First-principles data

When Sr₃ZrTi₂O₉ (space group P4/mmm, no. 123) is calculated with DFT (PBE), the volume is 13 Å³ per atom.
We ran DFT (PBE) on Y₂GeSiO₇ (space group Cm, no. 8) (-0.75% biaxial strain in the (010) plane) and found that its volume is 14 Å³ per atom.
When MgGd₂Pt₉ (space group R3m, no. 160) is calculated with PBE+U, the volume is 18 Å³ per atom.
When CoPd₃Ni₂ (space group C2/m, no. 12) (-3% uniaxial strain along [001]) is calculated with EAM (force field), the volume is 13 Å³ per atom.
When In₃PAs₂ (space group Imm2, no. 44) is calculated with PET-MAD-S 1.6 (machine-learned potential), the volume is 27 Å³ per atom.
When BaAu₄Bi₂ (space group R3̄m, no. 166) (-2% biaxial strain in the (0001) plane) is calculated with PET-MAD-S 1.6 (machine-learned potential) (remark: doubtful: it relaxed to a cell whose proportions differ from the given one's by over 8%), the volume is 26 Å³ per atom.
We ran GFN1-xTB (tight binding) on NbW3Se8 (space group Pmm2) (+3.6% uniaxial strain along [100]) and found that its volume is 19 Å³ per atom.
We ran PET-OMAD-S (machine-learned potential) on La₂FeTiS₆ (space group Fm3̄m, no. 225) (at 1.5 GPa) and found that its volume is 19 Å³ per atom.
We ran PET-OMat-S (machine-learned potential) on Cr₂SbBi (space group P6̄m2, no. 187) and found that its volume is 22 Å³ per atom.
When VCr₃B₃C (space group Amm2, no. 38) (+1.6% biaxial strain in the (001) plane) is calculated with DFT (PBEsol), the volume is 8 Å³ per atom.
We ran PET-OMAD-S (machine-learned potential) on SrCuO2 (space group Cmcm) (-1.5% biaxial strain in the (001) plane) and found that its volume is 14 Å³ per atom.
When Ta₃Nb₂VN₆ (space group P6̄, no. 174) (+0.5% uniaxial strain along [0001]) is calculated with PET-OMAD-S (machine-learned potential), the volume is 11 Å³ per atom.
When Ni₂Sn₃O₈ (space group C2, no. 5) is calculated with PBE+U, the volume is 12 Å³ per atom.
When CGeSi₄ (space group Imm2, no. 44) (-3% uniaxial strain along [100]) is calculated with SevenNet-l3i5 (machine-learned potential) (remark: doubtful: it relaxed to a cell whose proportions differ from the given one's by over 8%), the volume is 17 Å³ per atom.
We ran PET-MAD-S 1.6 (machine-learned potential) on rocksalt calcium monotelluride (space group Fm3̄m, no. 225) (+2% uniaxial strain along [001]) and found that its volume is 33 Å³ per atom. Experimentally, unstrained CaTe (Fm-3m) has a volume of 31.93 Å³/atom (diffraction).
We ran DFT (PBEsol) on ZnMn₂Se₄ (space group Fd3̄m, no. 227) (-0.5% biaxial strain in the (001) plane) and found that its volume is 20 Å³ per atom.
We ran PET-OMat-S (machine-learned potential) on TiSnPt₂S₈ (space group C2/m, no. 12) and found that its volume is 22 Å³ per atom.
When L12 Au3Ni (space group Pm-3m) (at 6 GPa) is calculated with DFT (PBEsol), the volume is 15 Å³ per atom.
We ran MACE-MPA-0 (machine-learned potential) on ε-Ag3Sn (space group Pmmn) (-1.2% biaxial strain in the (001) plane) and found that its volume is 19 Å³ per atom. As measured, unstrained Ag3Sn (Pmmn) has a volume of 18.49 Å³/atom (diffraction).
We ran PET-OMat-S (machine-learned potential) on ordered In₀.₅Ga₀.₅N (space group Cm, no. 8) and found that its volume is 14 Å³ per atom.
When NaTa₃O₈ (space group Pmmn, no. 59) (-2.4% uniaxial strain along [010]) is calculated with DFT (PBEsol), the volume is 14 Å³ per atom. As measured, unstrained NaTa3O8 (Ibam) has a volume of 11.05 Å³/atom (diffraction).
When MnFe2 (space group Cmmm) (+1.5% biaxial strain in the (001) plane) is calculated with MEAM (force field), the volume is 12 Å³ per atom.
We ran PBEsol+D3(BJ) on beta-trisilicon tetranitride (+0.5% biaxial strain in the (0001) plane) and found that its volume is 10 Å³ per atom. Measurements on unstrained Si3N4 (P63/m) find a volume of 10.39 Å³/atom (150 K, diffraction).
We ran DFT (PBE) on hafnium orthosilicate (HfSiO₄) (space group C2, no. 5) and found that its volume is 24 Å³ per atom. When HfSiO4 (I41/amd) is measured, the volume is 10.73 Å³/atom (diffraction).